DFT results

PET-OMAD-S (machine-learned potential) gives La2InSi2 [Immm] (remark: without LO-TO splitting) a top optical phonon of 374 cm-1. DFT-LDA predicts that CaSnSe2 [P4/mmm] (remark: without LO-TO splitting) has a top optical phonon of 193 cm-1. As measured, unstrained PbTiO3 (tetragonal perovskite, P4mm) has a highest zone-centre phonon of 626.8 cm⁻¹ (ceramic, 300 K, unpolarised Raman). GGA-PBEsol gives PbTiO3 [P2_1/m] (+3% (100) biaxial strain, out-of-plane dimension fixed) (remark: without LO-TO splitting) a top optical phonon of 785 cm-1. GGA-PBEsol gives SrCaPt3Zn [R3m] (+0.75% strain applied along the [1-100] axis) (remark: without LO-TO splitting) a top optical phonon of 227 cm-1. r²SCAN predicts that TaNb3P4O4 [Cm] (remark: without LO-TO splitting) has a top optical phonon of 760 cm-1. PET-MAD-S 1.6+D3(BJ) (machine-learned potential) predicts that SbSeCl [C2/m] (+3% equibiaxial strain in (100)) (remark: without LO-TO splitting) has a top optical phonon of 224 cm-1. PET-OMat-S (machine-learned potential) gives L21 MnCo2Si (+0.5% equibiaxial strain in (001)) (remark: without LO-TO splitting) a top optical phonon of 303 cm-1. rigid-ion Morse (force field) predicts that ilmenite-type ZnSnO3 [R-3] (remark: without LO-TO splitting) has a top optical phonon of 756 cm-1. PET-OMat-S (machine-learned potential) predicts that HgCdSn2Sb4 [I-4] (remark: without LO-TO splitting) has a top optical phonon of 166 cm-1. GGA-PBEsol gives Sc4PAsBi2 [P2/m] (strained +5.4% in shear between [010] and [001]) (remark: without LO-TO splitting) a top optical phonon of 309 cm-1. optB86b-vdW predicts that AlB2-type TiB2 [P6/mmm] (remark: without LO-TO splitting) has a top optical phonon of 883 cm-1. GGA-PBEsol predicts that Cr3Si-type Nb3Rh (+2% equibiaxial strain in (111)) (remark: without LO-TO splitting) has a top optical phonon of 278 cm-1.